First-principles data

[r²SCAN-L] Pd9MgZn2 (space group P-3m1, no. 164): calculated band gap = 0.00 eV
[optB86b-vdW] Ca5NbO6 (space group C2/m), -1.2% uniaxial strain along [100]: calculated band gap = 0.00 eV
[OFR2] delafossite RhPdO2, uniaxially strained by -2% along [11-20]: calculated band gap = 0.00 eV [observed: unstrained RhPdO2 (R-3m): band gap 0 eV (metallic, no gap)]
[GW (G0W0@PBE)] MgZnO2 (space group P-6m2, no. 187): calculated band gap = 3.00 eV [observed: MgZnO2 (alloy, P63mc): band gap 4.5 eV (film)]
[PBE0-1/3] CuInTe2 (space group I-42d): calculated band gap = 2.06 eV [observed: band gap 0.95 eV (chalcopyrite, 298 K)]
[HSE06 hybrid DFT] rutile magnesium fluoride, initial structure: rutile: calculated band gap = 9.52 eV [observed: band gap 12.0 eV]
[TASK] ZrTiO4 (space group Pc), on the lattice of HfZrO4: calculated band gap = 3.60 eV [observed: unstrained ZrTiO4 (alloy, Pbcn): band gap 3.65 eV (diffuse reflectance at room temperature)]
[evGW@r²SCAN] stannite-type Cu2CdSiTe4, under biaxial strain of +0.5% in the (001) plane: calculated band gap = 1.16 eV
[HSE06 hybrid DFT] YZn3 (space group Pm-3m): calculated band gap = 0.00 eV
[HSE06 hybrid DFT] NbW4TiC6 (space group P-6m2, no. 187): calculated band gap = 0.00 eV
[evGW0@r²SCAN] SrIn2Se4 (space group I422, no. 97), at the lattice parameters of CaIn2Se4: calculated band gap = 3.07 eV
[DD-RSH-CAM] LiCdPS4 (space group I-4, no. 82), at the lattice parameters of LiCdPSe4: calculated band gap = 4.56 eV
[GW (G0W0@PBEsol)] TaIrGe (space group F-43m), on the lattice of TaIrSi: calculated band gap = 1.25 eV [observed: unstrained TaIrGe (cubic half-Heusler (LiAlSi-type), F-43m): band gap 1.64 eV (ceramic, 300 K, UV-vis diffuse reflectance)]
[vdW-DF-cx] Sr2CrWO6 (space group I4/m): calculated band gap = 0.00 eV
[HISS] GaHBr (space group Immm, no. 71): calculated band gap = 3.08 eV
[HSE06 hybrid DFT] zinc germanium nitride (space group R-3m, no. 166), under biaxial strain of -1% in the (10-10) plane: calculated band gap = 2.08 eV [observed: unstrained ZnGeN2 (orthorhombic, Pna21): band gap 3.3 eV (direct)]
[WC] Zr6PtAg (space group Pm-3): calculated band gap = 0.00 eV
[HSE06 hybrid DFT] β-Sn (space group I41/amd), +1% uniaxial strain along [100]: calculated band gap = 0.00 eV [observed: unstrained Sn (I41/amd): band gap 0 eV (a metal, no gap)]
[HISS+SOC] SrLa2S2F4 (space group I4/mmm, no. 139), under biaxial strain of +1% in the (001) plane: calculated band gap = 3.14 eV
[HSE06 hybrid DFT] Pt2SeS (space group Fmmm, no. 69) (remark: doubtful: two programs disagree under PBEsol): calculated band gap = 1.41 eV
[DD-RSH-CAM] Mg2Zn3S4Se (space group Imm2, no. 44): calculated band gap = 4.07 eV
[HSE06 hybrid DFT] AlHfNbO6 (space group P-31c, no. 163): calculated band gap = 3.83 eV
[HSE06 hybrid DFT] ScAuF4 (space group P4/mmm, no. 123): calculated band gap = 2.68 eV
[r²SCAN+SOC] Mg2HfIn (space group P4/mmm, no. 123): calculated band gap = 0.00 eV